{"formula": "Ga2Al2GeO8", "sg": "C2/m", "case": "with the lattice vectors of Ga2Al2SiO8", "xc": "HSE06@PBE", "computed smallest valence-to-conduction band gap at the same k-point [eV]": 5.511}
{"formula": "Mg2GaAl3O8", "sg": "C2/m", "case": "(100) in-plane biaxial strain of -1.6%", "xc": "HSE06@PBE", "computed smallest valence-to-conduction band gap at the same k-point [eV]": 5.689}
{"formula": "Rb2As3", "sg": "Fmmm", "xc": "HSE06 hybrid DFT", "computed smallest valence-to-conduction band gap at the same k-point [eV]": 0.931}
{"formula": "K2La2Hf3O10", "sg": "I4/mmm", "case": "with the lattice vectors of K2La2Ti3O10", "xc": "DFT (PBE)", "computed smallest valence-to-conduction band gap at the same k-point [eV]": 3.527}
{"formula": "Cd3Mg4S4Se3", "sg": "R3m", "case": "+2.4% equibiaxial strain in (11-20), other strain components zero", "xc": "DFT (PBEsol)", "computed smallest valence-to-conduction band gap at the same k-point [eV]": 1.029}
{"formula": "YBi2O4Cl", "sg": "P4/mmm", "case": "+2.25% equibiaxial strain in (110), other strain components zero", "xc": "DFT (PBEsol)", "computed smallest valence-to-conduction band gap at the same k-point [eV]": 1.553}
{"formula": "Pb2MgS2Se", "sg": "P-3m1", "case": "+3% equibiaxial strain in (0001), other strain components zero", "xc": "LDA (VWN)", "computed smallest valence-to-conduction band gap at the same k-point [eV]": 0.645}
{"formula": "Ga2TeSe", "sg": "P-6m2", "case": "at 2 GPa", "xc": "GLLB-SC", "computed smallest valence-to-conduction band gap at the same k-point [eV]": 0.505, "experiment": "GaTe0.5Se0.5 (alloy, monoclinic, C2/m): band gap 1.8 eV (nanostructure, photoluminescence)"}